When a Zr_V center in VTe2 (vanadium ditelluride) (space group P-3m1, No. 164) (1 in 9) is calculated with rVV10, the unit-cell edge length a is 3.786 angstrom, the cell length c is 6.570 angstrom, the average distance from the impurity site to the 6 nearest atoms is 2.877 angstrom and the ΔV_atom/V_atom is 2.285 %. When CoCuSn4 (space group P4/mmm, No. 123) is calculated with DFT (r2SCAN), the unit-cell edge length a is 4.431 angstrom, the cell length c is 6.269 angstrom, the mass density is 8.058 g cm⁻³, the average nearest-neighbor distance ⟨dNN⟩ is 2.696 angstrom and the shortest interatomic distance d_min is 2.686 angstrom. We ran hybrid DFT (HSE06) on orthorhombic perovskite BTO and found that its unit-cell edge length a is 3.941 angstrom, its b lattice parameter is 5.709 angstrom and its cell length c is 5.751 angstrom. In the lab, it shows a = 3.983, b = 5.675, c = 5.695 Å (diffraction, on the paper's own axes). When an Ag_Ti center in C15 TiCr2 (1 in 8) is calculated with DFT (r2SCAN), the unit-cell edge length a is 6.810 angstrom, the average distance from the impurity site to the 16 nearest atoms is 2.874 angstrom and the ΔV_atom/V_atom is 0.095 %. When a Pd_In center in antiperovskite Sc3InN (space group Pm-3m, No. 221) (25% Pd) is calculated with DFT (r2SCAN), the unit-cell edge length a is 4.446 angstrom, the average distance from the impurity site to the 12 nearest atoms is 3.082 angstrom and the ΔV_atom/V_atom is -1.130 %. We ran DFT (r2SCAN) on an O_B center in AlB2 (aluminum diboride) (space group P6/mmm, No. 191) (6.25% O) and found that its unit-cell edge length a is 3.017 angstrom, its cell length c is 3.366 angstrom, its average distance from the impurity site to the 3 nearest atoms is 1.741 angstrom and its ΔV_atom/V_atom is 4.983 %. We ran DFT (r2SCAN) on a Cu_Zn center in Mg3Zn2 (space group C2/m, No. 12) (1 in 12) and found that its unit-cell edge length a is 8.948 angstrom, its b lattice parameter is 5.497 angstrom, its cell length c is 4.421 angstrom, its average distance from the impurity site to the 10 nearest atoms is 2.756 angstrom and its ΔV_atom/V_atom is -0.737 %. When Al substituting for B (site 2 of 2) in HgB4O7 (space group Pmn21) (1 in 16) is calculated with DFT (r2SCAN), the unit-cell edge length a is 10.80 angstrom, the b lattice parameter is 4.428 angstrom, the cell length c is 4.243 angstrom, the average distance from the impurity site to the 4 nearest atoms is 1.735 angstrom and the ΔV_atom/V_atom is 3.117 %. When a Ge_Sb center (9-fold site) in BaPd6Sb4 (space group P-6m2, No. 187) (1 in 12) is calculated with DFT (r2SCAN), the unit-cell edge length a is 7.684 angstrom, the cell length c is 4.320 angstrom, the average distance from the impurity site to the 9 nearest atoms is 2.620 angstrom and the ΔV_atom/V_atom is -1.292 %. We ran hybrid DFT (HSE06) on Hf substituting for Al in CuAlTe2 (space group I-42d) (10% Hf) and found that its unit-cell edge length a is 6.074 angstrom, its cell length c is 12.14 angstrom, its average distance from the impurity site to the 4 nearest atoms is 2.778 angstrom and its ΔV_atom/V_atom is 1.185 %. We ran DFT (r2SCAN) on Mg4Au3As (space group R-3m, No. 166) and found that its unit-cell edge length a is 4.632 angstrom and its cell length c is 23.35 angstrom. When Ga substituting for Nb in KNbO3 (space group Amm2) (1 in 6) is calculated with DFT (r2SCAN), the unit-cell edge length a is 3.990 angstrom, the b lattice parameter is 5.655 angstrom, the cell length c is 5.660 angstrom, the average distance from the impurity site to the 6 nearest atoms is 2.016 angstrom and the ΔV_atom/V_atom is -1.875 %. We ran DFT (PBEsol) on Ga2Al5P7 (space group Imm2, No. 44) and found that its unit-cell edge length a is 3.865 angstrom, its b lattice parameter is 27.04 angstrom and its cell length c is 5.459 angstrom. When an As_Se center (4-fold site) in Cr4TiSe8 (space group P-3m1, No. 164) (1 in 16) is calculated with DFT (r2SCAN), the unit-cell edge length a is 7.229 angstrom, the cell length c is 5.921 angstrom, the average distance from the impurity site to the 4 nearest atoms is 2.550 angstrom and the ΔV_atom/V_atom is -0.913 %. We ran DFT (r2SCAN) on a Bi_Pd center (site 1 of 2) in Pd3NiSe4 (space group P42/m, No. 84) (1 in 12) and found that its unit-cell edge length a is 6.872 angstrom, its cell length c is 6.815 angstrom, its average distance from the impurity site to the 4 nearest atoms is 2.840 angstrom and its ΔV_atom/V_atom is 3.714 %. When a Cd_Hg center in Cs2CrHg2Br4 (space group I4/mmm, No. 139) (1 in 8) is calculated with DFT (r2SCAN), the unit-cell edge length a is 8.232 angstrom, the cell length c is 9.276 angstrom, the average distance from the impurity site to the 2 nearest atoms is 3.096 angstrom and the ΔV_atom/V_atom is -0.040 %. We ran DFT (r2SCAN) on Ti3Ge (space group I4/mmm, No. 139) and found that its unit-cell edge length a is 3.874 angstrom and its cell length c is 8.561 angstrom. We ran DFT (r2SCAN) on Si substituting for C (site 1 of 6) in Ta2Mo3CrC6 (space group P3m1) (1 in 24) and found that its unit-cell edge length a is 2.944 angstrom, its cell length c is 16.96 angstrom, its average distance from the impurity site to the 6 nearest atoms is 2.366 angstrom and its ΔV_atom/V_atom is 2.068 %. We ran DFT (r2SCAN) on a P_Te center in Sc6IrTe2 (space group P31m, No. 157) (1 in 12) and found that its unit-cell edge length a is 7.703 angstrom, its cell length c is 3.852 angstrom, its average distance from the impurity site to the 9 nearest atoms is 2.900 angstrom and its ΔV_atom/V_atom is -0.604 %. When Sn substituting for Bi (site 2 of 3) in AgBi3O4Br2 (space group Amm2) (1 in 9) is calculated with hybrid DFT (HSE06), the unit-cell edge length a is 5.537 angstrom, the b lattice parameter is 5.549 angstrom, the cell length c is 12.70 angstrom, the average distance from the impurity site to the 4 nearest atoms is 2.099 angstrom and the ΔV_atom/V_atom is -0.764 %. When Sn substituting for Cu in Pt7Cu (space group Fm-3m) (25% Sn) is calculated with DFT (r2SCAN), the unit-cell edge length a is 7.843 angstrom, the average distance from the impurity site to the 12 nearest atoms is 2.814 angstrom and the ΔV_atom/V_atom is 1.437 %. We ran rVV10 on a Sb_Ta center in TaNb2MoS8 (space group P-6m2, No. 187) (1 in 4) and found that its unit-cell edge length a is 3.360 angstrom, its cell length c is 24.62 angstrom, its average distance from the impurity site to the 6 nearest atoms is 2.649 angstrom and its ΔV_atom/V_atom is 1.470 %. When a Pb_In center (next to 3 As and 1 Sb) in In3GaAsSb3 (space group R3m, No. 160) (1 in 12) is calculated with DFT (r2SCAN), the unit-cell edge length a is 4.517 angstrom, the cell length c is 44.00 angstrom, the average distance from the impurity site to the 4 nearest atoms is 2.864 angstrom and the ΔV_atom/V_atom is 1.387 %. We ran DFT (PBEsol) on a thin (110)-oriented layer of Ag3Al7 (about 12 Å thick ({551} on the underlying cubic axes)) and found that its unit-cell edge length a is 5.583 angstrom, its b lattice parameter is 10.23 angstrom, its average nearest-neighbor distance ⟨dNN⟩ is 2.727 angstrom and its z_max − z_min of the atomic positions is 10.60 angstrom. We ran DFT (r2SCAN) on SrGa4O7 (space group C2/c, No. 15) and found that its unit-cell edge length a is 13.53 angstrom, its b lattice parameter is 9.242 angstrom, its cell length c is 5.727 angstrom and its lattice angle β of the conventional cell is 105.8 °. When it is measured, a = 13.462, b = 9.22, c = 5.708 Å (powder XRD, on the paper's own axes). When a Cu_Ni center (site 4 of 4) in Mn3Fe4Pd3Ni4 (space group P4mm, No. 99) (25% Cu) is calculated with DFT (PBEsol), the unit-cell edge length a is 2.660 angstrom, the cell length c is 24.43 angstrom, the average distance from the impurity site to the 12 nearest atoms is 2.568 angstrom and the ΔV_atom/V_atom is 0.632 %. We ran DFT (r2SCAN) on RuNi3Al4 (space group Cmmm) and found that its unit-cell edge length a is 5.683 angstrom, its b lattice parameter is 8.300 angstrom and its cell length c is 4.131 angstrom. When a Zn_Pt center (site 2 of 4) in Zr2NbPt9 (space group P4/mmm, No. 123) (1 in 18) is calculated with DFT (r2SCAN), the unit-cell edge length a is 3.994 angstrom, the cell length c is 12.10 angstrom, the average distance from the impurity site to the 12 nearest atoms is 2.844 angstrom and the ΔV_atom/V_atom is 0.072 %. When Hf11CdSi8 (space group I4/m, No. 87) is calculated with DFT (r2SCAN), the unit-cell edge length a is 9.876 angstrom and the cell length c is 7.331 angstrom. We ran DFT (r2SCAN) on SrMg11Pt (space group C2/m, No. 12) and found that its unit-cell edge length a is 5.722 angstrom, its b lattice parameter is 14.38 angstrom and its cell length c is 7.767 angstrom. When HfSn4Se10 (space group P-3m1, No. 164) is calculated with r2SCAN+D3(BJ), the unit-cell edge length a is 3.809 angstrom and the cell length c is 31.17 angstrom. When Ni substituting for Pd in PdAg5 (space group Cmmm) (1 in 6) is calculated with DFT (r2SCAN), the unit-cell edge length a is 4.118 angstrom, the b lattice parameter is 11.93 angstrom, the cell length c is 4.080 angstrom, the average distance from the impurity site to the 12 nearest atoms is 2.827 angstrom and the ΔV_atom/V_atom is -0.685 %.